{"compound": "CaTa₂O₆", "space_group": "Pnma, orthorhombic", "experiment": "CaTa2O6 (phase not stated): static permittivity = 21.2 (ceramic, sintered at 1600 C)", "method": "r2SCAN", "static dielectric constant": 40}
{"compound": "Hg₂SiTe₄", "space_group": "I-4, tetragonal", "method": "r2SCAN+rVV10", "static dielectric constant": 17}
{"compound": "Ca₂BeGe₂O₇", "space_group": "P-42₁m, tetragonal", "method": "PBEsol", "static dielectric constant": 10}
{"compound": "BaGa2SiS6", "space_group": "P1", "method": "r2SCAN+rVV10", "static dielectric constant": 12}
{"compound": "LiAs", "space_group": "P2₁/c, monoclinic", "method": "r2SCAN", "static dielectric constant": 20}
{"compound": "CsK₃Se₂", "space_group": "Pn-3m, cubic", "method": "r2SCAN+rVV10", "static dielectric constant": 6}
{"compound": "FeTiS", "space_group": "F-43m, cubic", "method": "r2SCAN", "static dielectric constant": 36}
{"compound": "K2Pd3O4", "space_group": "R-3m", "method": "PBEsol", "static dielectric constant": 17}
{"compound": "pyrite-type PtP₂", "method": "r2SCAN", "static dielectric constant": 20}
{"compound": "La2WO6", "space_group": "Ccce", "method": "r2SCAN", "static dielectric constant": 14}
{"compound": "GaPO4", "space_group": "C2221", "experiment": "GaPO4 (P3121): static permittivity = 6.2 (single crystal, in the basal plane, 293 K, dielectric measurement at 50 kHz)", "method": "r2SCAN", "static dielectric constant": 5}
{"compound": "M-type LuTaO4", "space_group": "C2/c", "experiment": "LuTaO4 (M'-type fergusonite, P2/a, P2/c): static permittivity = 16.2 (ceramic, 300 K, infrared reflectivity fit)", "method": "r2SCAN", "static dielectric constant": 19}